Computed values

When undoped ZrTiO4 (alloy, Pbcn) is measured, the band gap is 3.65 eV (diffuse reflectance at room temperature). A neutral zirconium-site vacancy in ZrTiO₄ (zirconium titanate) [I-4m2] (cell size N_atoms = 30) was studied in LDA, where its calculated widest gap near the Fermi level equals 2.020 eV and its calculated gap between filled and empty levels equals 0.123 eV.

Within HSE06, neutral antisite aluminum on the indium sublattice in Al₃InPAs₃ [Pm] (cell size N_atoms = 32) is found to have a calculated widest gap near the Fermi level of 2.255 eV and a calculated gap between filled and empty levels of 2.255 eV.

A neutral Ga vacancy in Al2GaBNP3 [Amm2] (32-atom cell) was studied in r²SCAN, where its calculated widest gap near the Fermi level equals 1.194 eV and its calculated gap between filled and empty levels equals 0.000 eV.

Within HSE06@PBE, AlGaF₆ [P4/mmm] is found to have a calculated widest gap near the Fermi level of 7.612 eV and a calculated gap between filled and empty levels of 7.612 eV.

A substitutional aluminum impurity at the germanium site in a sheet of SnGeS₄ (25% Al substitution) was studied in HSE06, where its calculated widest gap near the Fermi level equals 1.388 eV, its calculated gap between filled and empty levels equals 0.255 eV and its largest spin moment on one atom equals 0.072 μB.

Within PBE, YScB₂O₆ [R-3] is found to have a calculated widest gap near the Fermi level of 4.503 eV and a calculated gap between filled and empty levels of 4.503 eV.

Within HSE06, a substitutional arsenic impurity at the sulfur site (site 4 of 5) in Hf₂ZrS₅Se [P3m1] (1-in-20 replacement) is found to have a calculated widest gap near the Fermi level of 0.421 eV and a calculated gap between filled and empty levels of 0.000 eV.

Within mBJ, a neutral niobium-site vacancy (site 2 of 2) in LaYNb₂O₈ [C2] (cell size N_atoms = 24) is found to have a calculated widest gap near the Fermi level of 2.115 eV and a calculated gap between filled and empty levels of 1.894 eV.

Within r²SCANh, a substitutional oxygen impurity at the nitrogen site (site 4 of 4) in Ga₅AlN₆ [R3] (16.7% O substitution) is found to have a calculated widest gap near the Fermi level of 1.981 eV and a calculated gap between filled and empty levels of 0.000 eV.

In the lab, Si0.5Ge0.5 (alloy, amorphous) shows an optical gap of 1.43 eV (film, hydrogenated a-Si,Ge:H, about 50 at.% Ge, magnetron sputtered, Tauc plot). Within PBE, SiGe [Cm] (remark: doubtful: the k-points may have missed a band edge, or a crossing of bands) is found to have a calculated widest gap near the Fermi level of 0.638 eV and a calculated gap between filled and empty levels of 0.638 eV.

A substitutional tellurium impurity at the selenium site (site 3 of 4) in InGa₃Se₄ [P3m1] (1-in-16 replacement) was studied in PBEsol+D3(BJ), where its calculated widest gap near the Fermi level equals 0.471 eV and its calculated gap between filled and empty levels equals 0.471 eV.

Within PBE+D3, NaLuS₂ (sodium lutetium sulfide) [R-3m] is found to have a calculated widest gap near the Fermi level of 2.217 eV and a calculated gap between filled and empty levels of 2.217 eV.

Measurements on undoped SiO2 (P42/mnm) find an optical gap of 8.75 eV (single crystal, 290 K, optical absorption threshold). Within GLLB-SC, a substitutional tin impurity at the silicon site in rutile-type silicon(IV) oxide (1-in-16 replacement) is found to have a calculated widest gap near the Fermi level of 7.298 eV and a calculated gap between filled and empty levels of 7.298 eV.

In the lab, undoped Zn2TiO4 (cubic inverse spinel, Fd-3m) shows an optical gap of 3.44 eV (direct Tauc plot, phase assigned within multiphase powder, diffuse reflectance Tauc plot). Within PBEsol, a substitutional gold impurity at the zinc site (6-fold site) in Zn₂TiO₄ (dizinc titanate) [P4₃22] (1-in-8 replacement) (remark: doubtful) is found to have a calculated widest gap near the Fermi level of 0.420 eV.

In the lab, Al2O3 (C2/m) shows a band gap of 7.4 eV (θ). Within WC, θ-Al2O3 [C2/m] is found to have a calculated widest gap near the Fermi level of 4.663 eV and a calculated gap between filled and empty levels of 4.663 eV.

Experimentally, KTa0.5Nb0.5O3 (alloy) has a band gap of 3.6 eV. K₂TaNbO₆ [Amm2] was studied in rVV10, where its calculated widest gap near the Fermi level equals 1.877 eV and its calculated gap between filled and empty levels equals 1.877 eV.